{"formula": "Ti2CrMoAl12", "sg": "P4/mmm", "case": "+2.25% uniaxial strain along [100]", "xc": "DFT (PBEsol)", "volume [Å³ per atom]": 15.2}
{"formula": "ZnSn3O4", "sg": "P4mm", "case": "at 3 GPa", "xc": "HSE06@PBE", "computed band gap [eV]": 0.92}
{"formula": "Ag2NiGeO4", "sg": "Pmm2", "case": "-1% isotropic strain within the (001) plane", "xc": "vdW-DF2", "net moment [μB per atom]": 0.12}
{"formula": "Ba2ZnMoO6", "sg": "Fm-3m", "case": "-2.25% biaxial strain in the (001) plane", "xc": "DFT (PBEsol)", "volume [Å³ per atom]": 12.9}
{"formula": "cubic SrTiO3", "sg": "Pm-3m", "case": "+0.5% axial strain in the [001] direction", "xc": "DFT (PBE)", "density [g/cm³]": 4.964, "mean distance to the nearest neighbour [Å]": 2.134, "shortest distance from Sr to its first shell of neighbours [Å]": 2.784, "longest distance from Sr to its first shell of neighbours [Å]": 2.792, "mean transverse strain [%]": -0.118, "experiment": "unstrained SrTiO3 (Pm-3m): density 5.1 g/cm³"}
{"formula": "MnFeNi6", "sg": "P4/mmm", "case": "-0.8% biaxial strain in the (001) plane", "xc": "MACE-MPA-0 (machine-learned potential)", "volume [Å³ per atom]": 11.2}
{"formula": "CaHgGeSe3", "sg": "P-6", "xc": "DFT (PBE)", "lattice constant a [Å]": 7.134, "lattice constant c [Å]": 4.434, "density [g/cm³]": 4.675, "mean distance to the nearest neighbour [Å]": 2.646}
{"formula": "BaSrZr2Te6", "sg": "P-6m2", "xc": "PET-OMat-S (machine-learned potential)", "lowest optical phonon at the zone centre (negative if imaginary) [cm⁻¹]": -71.52}
{"formula": "Gd3YV4O16", "sg": "C222", "xc": "PBE+U", "volume [Å³ per atom]": 14.2}
{"formula": "ScPO4", "sg": "I-4", "xc": "DFT (PBE)", "volume [Å³ per atom]": 22.1, "experiment": "ScPO4 (I41/amd): volume 10.43 Å³/atom (diffraction)"}
{"formula": "W6MoN7", "sg": "Cm", "case": "uniaxial strain ∥ [010]: +1%, transverse dimensions constant", "xc": "SevenNet-l3i5 (machine-learned potential)", "energy relative to the unstrained cell [meV/atom]": 1.632, "uniaxial stress, positive in tension [GPa]": 4.950}
{"formula": "ferroelectric NaNO2", "case": "uniaxial strain ∥ [010]: +2%, transverse dimensions constant", "xc": "DFT (PBE)", "mean distance to the nearest neighbour [Å]": 1.593, "shortest distance from N to its first shell of neighbours [Å]": 1.274, "longest distance from N to its first shell of neighbours [Å]": 1.274}
{"formula": "Pb2TiSnO6", "sg": "P4mm", "xc": "DFT (PBE)", "hole mass (harmonic mean over directions) [m_e]": 0.636}
{"formula": "IrCuAl2", "sg": "P4/mmm", "case": "at the lattice parameters of CoCuAl2", "xc": "DFT (PBE)", "mean distance to the nearest neighbour [Å]": 2.525, "mean distance from the Ir site to its 8 nearest neighbours [Å]": 2.559}
{"formula": "bayerite H3AlO3", "sg": "P21/c", "case": "-2% isotropic strain within the (100) plane", "xc": "PBE0@PBE", "computed band gap [eV]": 8.43}
{"formula": "CdZnV2S7", "sg": "C2", "xc": "DFT (PBE)", "volume [Å³ per atom]": 24.1}
{"formula": "Ni4Pt2Si3", "sg": "Amm2", "case": "+0.5% uniaxial strain along [010]", "xc": "DFT (PBE)", "density of states within about 0.2 eV of the Fermi level [states/eV per atom]": 0.246, "energy relative to the unstrained cell [meV/atom]": 0.135, "uniaxial stress, positive in tension [GPa]": 0.672}
{"formula": "ordered Zr0.75Ti0.25Zn2", "sg": "R3m", "case": "+2.25% axial strain in the [0001] direction", "xc": "SCAN", "density of states within about 0.4 eV of the Fermi level [states/eV per atom]": 0.966}
{"formula": "WTaGeSi3", "sg": "Cm", "xc": "DFT (PBEsol)", "density of states within about 0.2 eV of the Fermi level [states/eV per atom]": 0.237}
{"formula": "GaP", "sg": "R-3m", "xc": "DFT-LDA", "energy of formation [eV per atom]": -0.29, "experiment": "GaP (zincblende, F-43m): formation enthalpy -102.5 kJ/mol (300 K)"}
{"formula": "beta-Si3N4", "sg": "P63/m", "case": "+1.5% axial strain in the [0001] direction", "xc": "DFT (PBE)", "lowest optical phonon at the zone centre (negative if imaginary) [cm⁻¹]": 173.7}
{"formula": "MoReTe4", "sg": "P-3m1", "xc": "DFT (PBE)", "density of states within about 0.4 eV of the Fermi level [states/eV per atom]": 0.459, "spin polarisation near the Fermi level [%]": 26.84, "largest spin moment on one atom [μB]": 0.685}
{"formula": "AlF3", "sg": "Pm-3m", "xc": "DFT-LDA", "volume [Å³ per atom]": 11.3, "experiment": "AlF3 (R-3c): volume 10.90 Å³/atom (diffraction)"}
{"formula": "Hf2TiVO8", "sg": "Cm", "case": "+2.4% isotropic strain within the (001) plane", "xc": "DFT (PBEsol)", "longest distance from V to its first shell of neighbours [Å]": 1.665, "strain normal to the (001) plane [%]": -1.331}